DFT results

According to LDA, rhombohedral InSbSe3 (R3m, rhombohedral) (at 8 GPa) has a volume of 22 Å³/atom.

According to PBEsol, cassiterite (SnO2) (+1.6% isotropic strain within the (001) plane) has a volume of 12 Å³/atom. Experiment gives unstrained SnO2 (P42/mnm) a volume of 11.91 Å³/atom (diffraction).